Simulation summary

We ran HSE on CaBePH in P4/nmm and found that its calculated least direct gap is 1.83 eV, its density is 2.40 g/cm³ and its energy above competing phases is 66 meV/atom.
When zircon-type LuPO4 in I41/amd, #141 is calculated with HSE, the calculated least direct gap is 8.03 eV. Experimentally, it has a band gap of 8.3 eV.
We ran HSE on AgCNO in Cmcm, #63 and found that its calculated least direct gap is 3.47 eV.
We ran HSE on Na2Zn2AsP in P-6m2, #187 and found that its calculated least direct gap is 1.58 eV.
We ran HSE on InGaSi2S2 in P21/m, #11 and found that its calculated least direct gap is 1.94 eV and its density is 3.46 g/cm³.
When Li8GeO6 in Cm, #8 is calculated with HSE, the calculated least direct gap is 5.43 eV, the density is 2.63 g/cm³ and the energy above competing phases is 40 meV/atom.
When HgIF in I212121, #24 is calculated with HSE06+D3, the calculated least direct gap is 2.75 eV and the density is 6.52 g/cm³.
When LiMgVO4 in Imma, #74 is calculated with HSE, the calculated least direct gap is 4.91 eV. Measurements on LiMgVO4 (Cmcm) find a band gap of 3.43 eV (powder, UV-Vis diffuse reflectance).
When Zn3(BO3)As in R3c is calculated with HSE, the calculated least direct gap is 2.58 eV.
We ran HSE on alpha-NaFeO2-type KBiS2 and found that its calculated least direct gap is 2.48 eV, its density is 4.77 g/cm³ and its energy above competing phases is -59 meV/atom. As measured, KBiS2 (alloy, Fm-3m) has a band gap of 1.23 eV (diffuse reflectance).
When aphthitalite (K3Na(SO4)2) is calculated with HSE, the calculated least direct gap is 7.38 eV, the density is 2.64 g/cm³ and the energy above competing phases is -2 meV/atom. Experiment gives it a density of 2.66 g/cm³ (aphthitalite).
When Li2Hg2Te3 in I-4m2, #119 is calculated with HSE, the calculated least direct gap is 0.89 eV.
We ran r2SCAN+rVV10 on TlAgCdSe2 in P63mc, #186 and found that its calculated least direct gap is 0.63 eV.
When K3Nb3O6(BO3)2 in P-62m, #189 is calculated with HSE, the calculated least direct gap is 3.58 eV.
When Pt2Ge6Ir2S7 in Cmc21, #36 is calculated with HSE, the calculated least direct gap is 1.94 eV.
When CdInAlTe4 in I-4 is calculated with HSE, the calculated least direct gap is 2.14 eV.